Computed values

According to revPBE, Y2LaH6F3 (R-3m, rhombohedral) (remark: doubtful) has a directional harmonic mean hole mass ⟨1/mh*⟩⁻¹ of 0.193 m_0.
According to PBE, a neutral Nb vacancy in a sheet of NbS2 (36-atom cell, S-rich) has a ΔEf of 2.85 eV.
At the PBE level, HfO2(001) surface (Pbca, orthorhombic) (15.2 Å film) shows an electron affinity of 3.45 eV. Experiment gives HfO2 (phase not stated) an electron affinity of 2.5 eV.
At the PBE level, AlIn2PAs2 (P3m1, trigonal) shows a directional harmonic mean hole mass ⟨1/mh*⟩⁻¹ of 0.085 m_0, a modulus of rigidity (Hill average) of 31.86 GPa, a Hill-averaged Young's modulus of 80.92 GPa, an elastic stiffness c11 of 106.8 GPa and an elastic stiffness c12 of 37.34 GPa.
At the PBE+D2 level, the (110) surface of MoGeSi (I4mm) (4.6 Å film) shows a mean density of states in a window of roughly ±0.2 eV centred on EF of 0.730 states/eV per atom.
At the PBEsol level, W2VSi4Ge2 (Cm, monoclinic) shows an average nearest-neighbor distance around Si (CN = 10) of 2.629 Å and an average nearest-neighbor distance around Ge (CN = 10) of 2.640 Å.
According to r2SCAN, Ta2O5(010) surface (Pmmn, orthorhombic) (6.6 Å film) has a computed direct gap Eg,dir of 3.361 eV. As measured, bulk Ta2O5 (Amm2) has a band gap of 4.0 eV (powder, diffuse reflectance).
At the PBE+D3(BJ) level, a Bi dopant on a Mo site (next to 6 Se) in Mo2SSe3 (P3m1, trigonal) (1 in 8) shows a lattice parameter a of 3.302 Å, a c-axis length of 12.67 Å, an average distance from the dopant site to its 6 nearest neighbors of 2.800 Å and a relative variation of the volume per atom of 4.488 %.
At the PBEsol level, IrPtSi2 (P21/m) shows an average volume per atom of 14.5 Å3/atom.
According to PBE+D3(BJ), MoW3Te4Se4 (Pm, monoclinic) has a computed Eg of 0.00 eV.
According to revPBE+D3, the (110) surface of zinc-blende CdTe (F-43m) (11.5 Å film) has an IP of 5.13 eV. Measurements on the (110) surface of CdTe (F-43m) find an ionisation energy of 5.8 eV ((110) face).
At the PBE level, a neutral Te vacancy in a sheet of GaInSeTe (36-atom cell) (remark: doubtful) shows an electron affinity of 4.10 eV.